Experimentally, CuSbS2 (Pnma) has a volume of 20.69 Å³/atom (diffraction).
Task: estimate the PBE+D3 result for copper antimony disulphide (Amm2).
Answer: average volume per atom 19.1 A^3/atom

Experimentally, unstrained ZnSe (F-43m) has a volume of 22.55 Å³/atom (diffraction).
Q: What does r²SCAN give for zinc-blende ZnSe (F-43m) (+3.6% isotropic strain within the (001) plane)?
A: The average volume per atom is 23.2 A^3/atom.